First-principles data

When AgBaPO4 (P-421m) is calculated with B3LYP, the optical absorption threshold at 10 per micron is 6.596 eV, the 589 nm reflectivity is 5.807 %, the refractive index n (λ = 589 nm) is 1.635, the k at 589 nm is 0.000, the refractive index n (λ = 193 nm) is 1.872 and the k at 193 nm is 0.102.

When Cu3Sr (R-3m) is calculated with r2SCAN meta-GGA, the lattice parameter along the a axis is 4.174 Å, the unit cell dimension c is 15.70 Å, the calculated density is 5.849 g/cm3 and the ⟨dNN⟩ is 2.572 Å.

When GaAlFe6Si4 (P6/mmm) is calculated with r2SCAN meta-GGA, the vt (polycrystal) is 4.262 km s⁻¹ and the θD from the mean sound velocity is 591.5 K.

When Hg3CdS4 (P-43m) (on the lattice of Pb3CdS4) is calculated with r2SCAN meta-GGA, the ⟨dNN⟩ is 2.767 Å and the mean distance d_avg of the 4 nearest atoms from the Hg site is 2.788 Å.

We ran DFT (PBEsol) on Cu4PdSr (P-6m2) and found that its V/N is 16 Å³/atom.

We ran DFT (PBEsol) on D019 Ir3Mo (-1% (0001) biaxial strain) (remark: doubtful: the average over energy may be far from the value at the Fermi level itself, and can even change the other way) and found that its electronic DOS in a window of about ±0.2 eV centered on the Fermi energy is 0.571 states/eV per atom.

When RbCrSnSe4 (P1) (P1 order with 67% unlike pairs) is calculated with r2SCAN meta-GGA, the calculated density is 4.573 g/cm3, the ⟨dNN⟩ is 2.707 Å, the lattice parameter along the a axis is 7.582 Å, the lattice parameter b is 9.341 Å and the unit cell dimension c is 10.09 Å.

Experimentally, unstrained GaCo2Fe (Fm-3m) has a volume of 11.80 Å³/atom (diffraction). We ran mBEEF on Heusler GaCo2Fe (+1.6% (001) biaxial strain) and found that its V/N is 11 Å³/atom.

When C4Si (R3m) ([0001] axis strained uniaxially by +2.4%) is calculated with MEAM (force field), the total energy per atom referenced to zero strain is 7.613 meV/atom and the σ (uniaxial, tension positive) is 14.73 GPa.

We ran r2SCAN meta-GGA on InGaP2 (P3m1) (-1.5% biaxial strain in the (0001) plane) and found that its total energy per atom referenced to zero strain is 5.896 meV/atom and its average in-plane stress (σxx + σyy)/2 (tensile > 0) is -2.704 GPa.

When IrCoSb2O8 (P-1) is calculated with r2SCAN meta-GGA, the lattice parameter along the a axis is 4.555 Å, the lattice parameter b is 5.288 Å, the unit cell dimension c is 5.970 Å, the calculated density is 7.720 g/cm3, the ⟨dNN⟩ is 1.919 Å and the minimum first-shell distance around O is 1.838 Å.

We ran HISS on C16H11ClO (P1) and found that its calculated Eg is 3.4 eV.